Simulation summary

tetragonal LaPdMnGe₂ (I-4m2), at 5 GPa
functional: MACE-MPA-0 (machine-learned potential)
remark: without LO-TO splitting
highest phonon wavenumber at q = 0 (without LO–TO splitting): 218 cm⁻¹

rhombohedral CdS (R3m), +0.75% biaxial strain in the (0001) plane
functional: DFT-HSE06
lowest zone-center optical phonon frequency (negative if imaginary): 31.86 cm⁻¹

tetragonal Zr₅RuAl₄ (P4/mmm)
functional: AM05
DOS within ~0.2 eV of E_F: 0.742 states/eV per atom

Si2CGe (Fmm2), -1.6% uniaxial strain along [001]
functional: GFN1-xTB (tight binding)
cell volume per atom: 17.6 Å^3/atom

orthorhombic Zr₃Zn (Pmmm)
functional: DFT-PBEsol
enthalpy of formation: -0.13 eV atom⁻¹

Ta3CN2 (P-62m)
functional: WC
DOS within ~0.2 eV of E_F: 0.457 states/eV per atom

orthorhombic V₂B₃ (Cmcm), +1% biaxial strain in the (001) plane
functional: DFT-PBEsol
calculated electronic band gap: 0.00 eV

orthorhombic La₂IrPd (Amm2)
functional: DFT-HSE06
enthalpy of formation: -0.87 eV atom⁻¹

B20 PtAl, +0.75% shear strain between [110] and [001]
functional: DFT-r2SCAN
average distance from each atom to its closest neighbor: 2.601 angstrom
minimum first-shell coordination distance d_min of Al: 2.598 angstrom
longest center-to-vertex distance in the Al coordination polyhedron: 2.633 angstrom

rhombohedral ordered In₀.₈Al₀.₂As₀.₈Sb₀.₂ (R3m)
functional: PET-MAD-S 1.6 (machine-learned potential)
remark: without LO-TO splitting
highest phonon wavenumber at q = 0 (without LO–TO splitting): 365 cm⁻¹

hexagonal YPd₂Al₃ (P6/mmm), +3% biaxial strain in the (10-10) plane
functional: DFT-HSE06
lowest zone-center optical phonon frequency (negative if imaginary): 114.0 cm⁻¹

rhombohedral LaAlO₃ (R-3c), +1.2% uniaxial strain along [1-100]
functional: DFT-PBEsol
cell volume per atom: 10.9 Å^3/atom
measured: unstrained LaAlO3 (R-3c): volume = 10.85 Å³/atom (diffraction)

trigonal AlGeTe₃ (P-31m)
functional: optPBE-vdW
bulk modulus B_0: 24 GPa

monoclinic Fr₃Cs₃H₂F₄ (C2/m)
functional: DFT-r2SCAN
calculated electronic band gap: 3.28 eV

hexagonal Sc₄C₂SbAs (P-6m2)
functional: PET-OMat-S (machine-learned potential)
enthalpy of formation: -0.82 eV atom⁻¹

tetragonal WRh₂Al (P4/mmm)
functional: DFT-r2SCAN
cell volume per atom: 13.9 Å^3/atom

monoclinic MgBe₂SeS₂ (Cc), -1.2% uniaxial strain along [001]
functional: DFT-r2SCAN
calculated electronic band gap: 3.23 eV

tetragonal BaPt₂BAs (I4mm)
functional: PET-OMat-S (machine-learned potential)
remark: without LO-TO splitting
highest phonon wavenumber at q = 0 (without LO–TO splitting): 407 cm⁻¹

tetragonal SrPtTe (I4₁md)
functional: SCAN+rVV10
cell volume per atom: 26.0 Å^3/atom

1T-NbTe2 (P-3m1)
functional: rev-vdW-DF2
lowest zone-center optical phonon frequency (negative if imaginary): 106.5 cm⁻¹

GaSbNP (P3m1)
functional: PET-OMAD-S (machine-learned potential)
cell volume per atom: 18.4 Å^3/atom

In5ScN6 (P31m)
functional: DFT-PBEsol
remark: without LO-TO splitting
highest phonon wavenumber at q = 0 (without LO–TO splitting): 584 cm⁻¹

rhombohedral InAl₃N₃As (R3m), +1.5% biaxial strain in the (0001) plane
functional: DFT-HSE06
DOS within ~0.2 eV of E_F: 0.073 states/eV per atom
mean in-plane stress (negative in compression): 3.759 GPa

Ti3C2 (R-3c)
functional: DFT-HSE06
calculated electronic band gap: 0.00 eV

trigonal WTaN₂ (P3m1)
functional: PET-MAD-S 1.6 (machine-learned potential)
enthalpy of formation: -0.51 eV atom⁻¹

RbBaBO3 (C2/m)
functional: SevenNet-0 (machine-learned potential)
enthalpy of formation: -2.45 eV atom⁻¹

IrInS (Pmn21)
functional: SOGGA
cell volume per atom: 17.8 Å^3/atom

orthorhombic V₆MoRh (Cmmm)
functional: DFT-r2SCAN
EPC constant λ: 0.430
electron mean free path at 300 K: 6.092 nm

Sc3Rb2CuO6 (C2/m)
functional: DFT-PBEsol
remark: doubtful: it relaxed to a cell whose proportions differ from the given one's by over 8%
cell volume per atom: 14.0 Å^3/atom

HfSeH2 (Pmn21), -2% uniaxial strain along [100]
functional: PET-OMAD-S (machine-learned potential)
cell volume per atom: 11.4 Å^3/atom

CdHgS2 (I-42d)
functional: DFT-r2SCAN
volumetric mass density: 6.067 g/cm^3
average distance from each atom to its closest neighbor: 2.553 angstrom
lattice parameter along the a axis: 5.905 angstrom
unit cell dimension c: 11.84 angstrom
S-site bond length averaged over the 4 nearest neighbours: 2.559 angstrom

orthorhombic CoB (Pnma)
functional: rVV10
DOS within ~0.2 eV of E_F: 0.260 states/eV per atom